[Stillinger-Weber (force field)] CdTe₂Zn (space group Pmc2₁, #26): mean atomic volume = 31.1 Å3/atom
[HSE06] Ag₄GaZn₂ (space group Cmmm, #65): mean atomic volume = 17.6 Å3/atom
[r²SCAN+D3(BJ)] LuSbI6 (space group C2): mean atomic volume = 41.9 Å3/atom
[PBEsol+D3(BJ)] Cu2In (space group Cmcm): mean atomic volume = 14.0 Å3/atom
[HSE06+D3(BJ)] Bi₄O₂S₂SeTe (space group Cm, #8): mean atomic volume = 23.5 Å3/atom
[GGA-PBEsol] CuF₃ (copper(III) fluoride) (space group R3̄c, #167): mean atomic volume = 11.9 Å3/atom
[GGA-PBEsol] TaO (tantalum monoxide) (space group P4/nmm, #129): mean atomic volume = 11.3 Å3/atom [measured: TaO (Fm-3m): volume 10.50 Å³/atom (diffraction)]
[r²SCAN] C₂MoSi₂W₃ (space group P3m1, #156): mean atomic volume = 12.8 Å3/atom
[r²SCAN] Be₂Cd₂S₃Se (space group P3m1, #156): mean atomic volume = 20.3 Å3/atom
[LAK] Fe₂Li₃Nb₃OsSn₃ (space group Imm2, #44): mean atomic volume = 15.4 Å3/atom
[HSE06] AlW (space group Fd3̄m, #227): mean atomic volume = 14.9 Å3/atom
[r²SCAN-L] Cs2NaAsCl6 (space group Fm-3m): mean atomic volume = 28.5 Å3/atom
[OFR2] AgAl₅Pd₄ (space group P4/mmm, #123): mean atomic volume = 14.4 Å3/atom
[LDA] tetragonal LaVO4 (space group I41/amd): mean atomic volume = 14.5 Å3/atom [measured: LaVO4 (P21/c): volume 13.90 Å³/atom (293 K, diffraction)]
[PET-OMat-S (machine-learned potential)] AsBi₂Sc₄Te (space group Cmmm, #65): mean atomic volume = 25.3 Å3/atom
[HSE06] Bi₂PdPt₂ (space group R3̄m, #166): mean atomic volume = 21.2 Å3/atom
[SevenNet-l3i5 (machine-learned potential)] Cl₄F₄KRb₃ (space group Amm2, #38): mean atomic volume = 25.6 Å3/atom
[GGA-PBEsol] Y2ZnGa3Al4 (space group P-4m2): mean atomic volume = 18.6 Å3/atom
[PET-OMat-S (machine-learned potential)] Heusler InMgNi₂: mean atomic volume = 14.7 Å3/atom
[PET-OMAD-S (machine-learned potential)] GaInN₄Sc₂ (space group R3m, #160), +1.6% [0001] uniaxial strain: mean atomic volume = 11.2 Å3/atom
[PET-OMat-S (machine-learned potential)] AsBaRu (space group P4/nmm, #129), (001) plane strained biaxially by -1%: mean atomic volume = 29.2 Å3/atom
[optB88-vdW] Ge₄SiSn₃ (space group R3m, #160): mean atomic volume = 28.5 Å3/atom
[PET-OMat-S (machine-learned potential)] RhTi₃ (space group Pm3̄m, #221): mean atomic volume = 16.0 Å3/atom
[GGA-PBEsol] AlB2-type titanium diboride (space group P6/mmm, #191), (101̄0) plane strained biaxially by -1.2%: mean atomic volume = 8.2 Å3/atom [measured: unstrained TiB2 (P6/mmm): volume 8.59 Å³/atom (diffraction)]
[r²SCAN] AlFe₂Si (space group P4/mmm, #123), (100) plane strained biaxially by -3.6%: mean atomic volume = 10.3 Å3/atom
[r²SCAN+SOC] Y3Sc2InN6 (space group P4/mmm): mean atomic volume = 13.3 Å3/atom
[HSE06] Mn3AuN (space group Pm-3m) (remark: not the ground state): mean atomic volume = 13.4 Å3/atom
[HSEsol] B₂ReV (space group Amm2, #38): mean atomic volume = 9.1 Å3/atom
[GGA-PBEsol] LiNaO₄Te (space group I4̄, #82), +1.6% [110] uniaxial strain: mean atomic volume = 16.4 Å3/atom
[optPBE-vdW] InS₄Sb (space group P2/m, #10): mean atomic volume = 24.1 Å3/atom
[GGA-PBEsol] I₄K₂Se (space group I4/mmm, #139): mean atomic volume = 41.7 Å3/atom
[r²SCAN] AlAs₄B₃ (space group R3m, #160), at 10 gigapascals: mean atomic volume = 14.7 Å3/atom